compound & symmetry & system & lab value & theory & remark & result \\
\hline
Cu2GaBTe4 & I-4 & -0.5% uniaxial strain along [100] & - & TASK & - & calculated minimum vertical band gap 1.522 eV \\
VAu5 & P2/m & +1.5% biaxial strain in the (001) plane & - & HSEsol & - & V/N 17.0 Å3/atom \\
Al$_2$MoNaF$_6$ & Fm$\bar{3}$m, cubic & - & - & SevenNet-0 (machine-learned potential) & - & softest optical mode frequency at q = 0 (negative if unstable) -203.6 cm-1 \\
SrAl4O7 & C2/c & +2% biaxial strain in the (001) plane & - & DFT-r2SCAN & without LO-TO splitting & maximum zone-center phonon frequency (no LO-TO splitting) 936 cm-1 \\
GaMo$_2$Ta & P4/mmm, tetragonal & - & - & MS-PBEl & - & average DOS within approximately ±0.2 eV of the Fermi level 0.724 states/eV per atom; average Fermi velocity 3.569 10⁵ m/s \\
Zn$_3$Au & P6$_3$/mmc, hexagonal & - & Zn3Au (Pm-3n): volume 15.43 Å³/atom (diffraction) & r2SCAN+SOC & - & V/N 14.7 Å3/atom \\
NbTi$_4$HfN$_6$ & P4/mmm, tetragonal & - & - & DFT-PBEsol & without LO-TO splitting & maximum zone-center phonon frequency (no LO-TO splitting) 622 cm-1 \\
Mg$_2$LiNaI$_6$ & Cm, monoclinic & - & - & r2SCAN+D3(BJ) & - & E$_{form}$ -1.48 eV per atom \\
Fe$_2$BaPAs & Fmm2, orthorhombic & - & - & TPSS & - & average DOS within approximately ±0.4 eV of the Fermi level 0.701 states/eV per atom \\
YSc2GaN4 & Pmm2 & - & - & DFT-HSE06 & - & calculated E$_{gap}$ 3.53 eV \\
Ni$_4$Nb$_4$Si$_3$Ge & I4mm, tetragonal & - & - & DFT-PBEsol & - & average DOS within approximately ±0.4 eV of the Fermi level 0.695 states/eV per atom; polycrystalline shear modulus in the Voigt-Reuss-Hill approximation 104.4 GPa; Young's modulus (Voigt–Reuss–Hill average) 269.6 GPa; highest Gamma-point phonon wavenumber of the calculated cell 406.9 cm-1; NbNiSi–NbNiGe mixing energy (P4/nmm endmembers as reference) 1.427 meV per atom; ν$_{VRH}$ 0.291 \\
Ba2AuCu & P4/mmm & - & - & rev-vdW-DF2 & doubtful & average Fermi velocity 4.019 10⁵ m/s \\